## ThAsBr (space group Pmmn)
r2SCAN+rVV10 results
conduction-band effective mass: 1.16 mₑ

## ReCuAl2 (space group Fm-3m)
r2SCAN results
E_f: -0.1 eV per atom

## cubic MgO2
HSE06 results
calculated energy gap: 6.4 eV
expt.: MgO2 (Pa-3): optical gap 4.41 eV (nanostructure, UV-Vis absorption)

## NaInAl2Te4 (space group I422)
r2SCAN+rVV10 results
V/N: 29 Å3/atom

## β-LaB5O9
r2SCAN results
E_f: -2.9 eV per atom

## LaPtH4 (space group Immm)
r2SCAN+rVV10 results
E_f: -0.6 eV per atom

## Li2SrSi (space group Pmmn)
r2SCAN results
plasmonic FOM (−Re ε/Im ε) at 800 nm: 0.00
800 nm reflectivity: 42 %
visible light transmission (VLT) at 10 nm film thickness: 21 %
polarization contrast in reflectance at 800 nm: 10 points

## Li2TiSe3 (space group C2/m)
HSE06 results
calculated minimum direct band gap: 1.28 eV

## pyrite-type CuSe2
r2SCAN results
r2SCAN logarithmically averaged phonon energy ħω_log: 11.4 meV
defect-free London length λ_L with the r2SCAN functional: 66 nm
clean-limit coherence length (r2SCAN): 178 nm
spread of SC gap Δ(k) over the FS, r2SCAN: 28 %
twice the first moment of the Eliashberg function α²F(ω) in r2SCAN: 120 meV²

## Nb2Pd2Zn (space group I4/mmm)
PBE results
V/N: 16 Å3/atom

## Ce3ThN4Te2 (space group P4mm)
HSE06 results
calculated minimum direct band gap: 1.48 eV

## Cu3Sb (space group Cmcm)
PBEsol results
magnetization M: 0.0 Bohr magnetons per atom

## FeCN2 (space group P63/mmc)
r2SCAN results
maximum magnetic moment on an individual atom: 3.36 μB
net magnetization: 0.00 T

## Hf2Te3I (space group P3m1)
rev-vdW-DF2 results
magnetization M: 0.0 Bohr magnetons per atom

## Ti3Mn3BP2 (space group P-62m)
r2SCAN results
maximum magnetic moment on an individual atom: 2.29 μB
net magnetization: 0.00 T
absolute value of the spin polarization at E_F: 0.0 %
energy of the lowest non-ferromagnetic order relative to the ferromagnetic state: -27.2 meV per magnetic atom

## D019 Fe3Sn
r2SCAN results
square root of the Fermi-surface average of v_F²: 5.16 10⁵ m/s
ω_p²(majority spin) − ω_p²(minority spin): 20.1 eV²

## YOBr3 (space group P21)
r2SCAN+rVV10 with independent particles and HSE06's gap, at 589 nm results
refractive-index anisotropy Δn at 589 nm (when below the direct energy gap): 0.889
refractive index n at 589 nm (below the direct band gap): 2.31

## BeCN2 (space group I-4m2)
r2SCAN results
static dielectric constant: 6

## HfTiSi (space group I4/mmm)
PBEsol results
logarithmically averaged phonon energy ħω_log: 21.5 meV
clean-limit London penetration depth: 59 nm
ξ_clean: 199 nm
superconducting gap variation over the Fermi surface: 48 %
λ⟨ω²⟩: 343 meV²

## HfVSi (space group P4/nmm)
r2SCAN results
V/N: 16 Å3/atom

## RbMgAs (space group P4/nmm)
r2SCAN+rVV10 results
calculated energy gap: 1.6 eV

## Lu2O2S (space group P-3m1)
r2SCAN results
modulus of rigidity: 76 GPa
tensile modulus: 193 GPa

## Cu2PdGa (space group F-43m)
PBE results
E_f: -0.3 eV per atom

## LiErO2 (space group I41/amd)
r2SCAN results
density: 6.99 g/cc